DFT results

In experiments on unstrained ZnS (phase not stated), the hole mass is 0.58 m_e.
Task: estimate the DFT (PBEsol) result for 15R-ZnS (+2.25% shear strain between [11-20] and [1-100]).
Answer: hole mass (harmonic mean over directions) 0.442 m_e, energy relative to the unstrained cell 1.038 meV/atom and shear stress 0.763 GPa

Q: What does MACE-MPA-0 (machine-learned potential) give for Si5Ge3 in P-43m (-2.4% biaxial strain in the (111) plane)?
A: The volume is 21 Å³/atom.

Q: What does DFT (PBEsol) give for CuPt-ordered InP$_{0.5}$As$_{0.5}$?
A: The volume is 27 Å³/atom.

As measured, GaN (P63mc) has a volume of 11.52 Å³/atom (diffraction).
Q: What does r2SCAN meta-GGA give for hexagonal GaN?
A: The volume is 11 Å³/atom.

As measured, unstrained CoFe (Pm-3m) has a volume of 11.66 Å³/atom (diffraction).
Q: What does DFT (PBE) give for CoFe in #38 (-1% uniaxial strain along [001])?
A: The volume is 11 Å³/atom.

Task: estimate the mBJ result for AlB$_{2}$N$_{2}$P in #8.
Answer: calculated smallest direct gap 1.942 eV

Q: What does rigid-ion Morse (force field) give for SrCaZrTiO$_{6}$ in #85?
A: The volume is 13 Å³/atom.

Task: estimate the PET-OMAD-S (machine-learned potential) result for β-quartz SiO$_{2}$ (at 6 GPa).
Answer: enthalpy relative to the I4/mmm structure -138.7 meV/atom

Q: What does WC give for Rb$_{2}$AuInI$_{6}$ in #225?
A: The volume is 40 Å³/atom.

Task: estimate the SevenNet-l3i5+D3(BJ) (machine-learned potential) result for Ge$_{2}$CO$_{6}$ in #5 (-0.8% biaxial strain in the (001) plane).
Answer: energy relative to the unstrained cell 0.506 meV/atom and mean in-plane stress, positive in tension -0.897 GPa

Task: estimate the mBJ result for HfZr$_{2}$SnO$_{8}$ in #21.
Answer: calculated smallest direct gap 5.162 eV

Q: What does DFT-LDA give for In$_{6}$GaAlN$_{8}$ in #156 (+3% biaxial strain in the (0001) plane, other dimensions held) (remark: doubtful: the gap is so narrow that the bands may be inverted)?
A: The hole mass (harmonic mean over directions) is 1.100 m_e.

Task: estimate the r2SCAN meta-GGA result for Cd$_{2}$Zn$_{2}$PbGeO$_{8}$ in #25 (+4.5% shear strain between [100] and [010]).
Answer: energy relative to the unstrained cell 3.102 meV/atom and shear stress 1.761 GPa

Task: estimate the DFT (PBE) result for InGaO$_{3}$ in #8 (+3% biaxial strain in the (100) plane, other dimensions held).
Answer: mean distance to the nearest neighbour 2.011 Å, shortest distance from Ga to its first shell of neighbours 1.931 Å and longest distance from Ga to its first shell of neighbours 2.204 Å

Q: What does PBEsol+D3(BJ) give for Li4SrN2 in I41/amd?
A: The mean electron effective mass is 0.26 m_e.

Task: estimate the PBEsol0 result for Zn$_{3}$CdSn$_{2}$O$_{8}$ in #6 (-3.6% uniaxial strain along [001]).
Answer: calculated smallest direct gap 3.001 eV

Q: What does AM05 give for PdNiSi in #189?
A: The density of states within about 0.2 eV of the Fermi level is 0.245 states/eV per atom.

Measurements on W (Im-3m) find a volume of 15.85 Å³/atom (298 K, diffraction).
Task: estimate the CHGNet 0.3.0 (machine-learned potential) result for bcc W.
Answer: volume 16 Å³/atom

Task: estimate the MS2 result for TiW$_{2}$ZrSi$_{4}$ in #25.
Answer: density of states within about 0.2 eV of the Fermi level 0.435 states/eV per atom

Task: estimate the DFT (PBEsol) result for TiWRu$_{2}$ in #123.
Answer: formation energy -0.3 eV/atom

Q: What does DFT (PBE) give for Na2BiSbO6 in R3 (+0.5% biaxial strain in the (0001) plane)?
A: The energy relative to the unstrained cell is 0.405 meV/atom and the mean in-plane stress, positive in tension is 1.135 GPa.

Task: estimate the PET-OMat-S (machine-learned potential) result for ZrCrMo$_{4}$N$_{6}$ in #156.
Answer: elastic constant C44 229.5 GPa, Poisson's ratio (Hill average) 0.245, longitudinal speed of sound in a polycrystal 7.939 km/s, transverse speed of sound in a polycrystal 4.612 km/s and elastic Debye temperature 702.9 K

Task: estimate the DFT (PBEsol) result for TaNb$_{2}$Co$_{3}$ in #123 (spins alternating (110) planes).
Answer: calculated band gap 0.0 eV

Task: estimate the DFT (PBEsol) result for ordered Ge$_{0.875}$Si$_{0.125}$ in #12 (+0.5% biaxial strain in the (001) plane) (remark: doubtful: the gap is so narrow that the bands may be crossed or inverted).
Answer: calculated smallest direct gap 0.154 eV